{"formula": "TiSiC₂", "sg": "#156", "xc": "DFT (PBE)", "c13 [GPa]": 102.0, "c33 [GPa]": 351.6, "c44 [GPa]": 48.03, "isotropic Poisson ratio (VRH)": 0.303, "longitudinal wave velocity of the polycrystalline aggregate [km/s]": 9.104, "aggregate shear-wave velocity V_S [km/s]": 4.835}
{"formula": "NaBO₂", "sg": "#14", "experimental value": "NaBO2 (R-3c): volume 11.08 Å³/atom (diffraction)", "xc": "DFT (PBEsol)", "volume per atom [Å3/atom]": 13.1}
{"formula": "Mn₂Fe₂Co₁₀NiPd", "sg": "#139", "case": "-1% biaxial strain parallel to (001)", "xc": "DFT (PBEsol)", "unit-cell parameter a [Å]": 4.935, "c-axis length [Å]": 14.06, "theoretical density [g/cm3]": 9.466, "mean nearest-neighbour distance [Å]": 2.437, "shortest bond length from Mn to its first coordination sphere [Å]": 2.435, "d_max from Mn to its first coordination shell [Å]": 2.468}
{"formula": "Ag₂TeO₃", "sg": "#12", "case": "uniaxially strained by -1% along [100]", "xc": "DFT (PBEsol)", "CBM effective mass [m0]": 1.05}
{"formula": "eta-AuSn₄", "sg": "#68", "case": "-2.25% biaxial strain parallel to (001)", "experimental value": "unstrained AuSn4 (Aea2): volume 24.84 Å³/atom (diffraction)", "xc": "DFT (PBEsol)", "volume per atom [Å3/atom]": 24.2}
{"formula": "Li₂TaOsO₆", "sg": "#146", "xc": "DFT (PBEsol)", "remark": "doubtful", "maximum atom-resolved spin moment [μ_B]": 1.380}
{"formula": "MoSTe", "case": "freestanding sheet", "xc": "DFT (PBEsol)", "remark": "doubtful", "E_vac − E_CBM [eV]": 3.36}
{"formula": "In₅AlN₄As₂", "sg": "#8", "xc": "DFT (PBEsol)", "remark": "doubtful", "Debye temperature derived from elastic moduli [K]": 323.1}
{"formula": "WMoSeSTe₂", "sg": "#156", "case": "+3% biaxial strain parallel to (0001)", "xc": "rev-vdW-DF2", "strain perpendicular to the (0001) plane [%]": -1.469}
{"formula": "Ge₂SiC", "sg": "#8", "case": "uniaxially strained by +1.5% along [001]", "xc": "r2SCAN meta-GGA", "unit-cell parameter a [Å]": 11.62, "cell parameter along the b axis [Å]": 3.554, "c-axis length [Å]": 6.363, "theoretical density [g/cm3]": 4.748, "mean nearest-neighbour distance [Å]": 2.078, "shortest bond length from Si to its first coordination sphere [Å]": 1.931}
{"formula": "NbVReWS8", "sg": "Pmm2", "xc": "DFT (PBE)", "remark": "doubtful: it includes the strain energy of another functional's geometry", "E_form [eV atom⁻¹]": -0.84}
{"formula": "BaSi2", "sg": "P6/mmm", "case": "at 1.5 GPa", "xc": "RPBE", "average DOS within approximately ±0.2 eV of the Fermi level [states/eV per atom]": 0.639}
{"formula": "CsAsBr₄", "sg": "#65", "xc": "DFT-LDA", "lowest zone-centre optic mode frequency (negative when imaginary) [1/cm]": -36.63}
{"formula": "4H-GaSe", "case": "ε = +1% along [112̄0], all other strain components zero", "xc": "r2SCAN+D3(BJ)", "mean nearest-neighbour distance [Å]": 2.445, "shortest bond length from Se to its first coordination sphere [Å]": 2.458, "d_max from Se to its first coordination shell [Å]": 2.465}
{"formula": "Ga6AlN7", "sg": "C2/m", "case": "+1% biaxial strain in the (100) plane, other dimensions held", "xc": "DFT (PBE)", "computed band gap [eV]": 0.64}
{"formula": "SrIn₂P₂", "sg": "#194", "case": "uniaxially strained by -1.5% along [0001]", "xc": "MACE-MPA-0 (machine-learned potential)", "E_strained − E_unstrained [meV/atom]": 1.496, "uniaxial stress σ (positive in tension) [GPa]": -1.177}